LiPbPO4 (Pna21): calculated and measured properties

Volume
- calculated, r²SCAN: 13.17 Å³/atom
- lab: 13.11 Å³/atom (diffraction)
- lab: 12.91 Å³/atom (diffraction)
- lab: 13.03 Å³/atom (diffraction)
- lab: 13.30 Å³/atom (296 K, diffraction)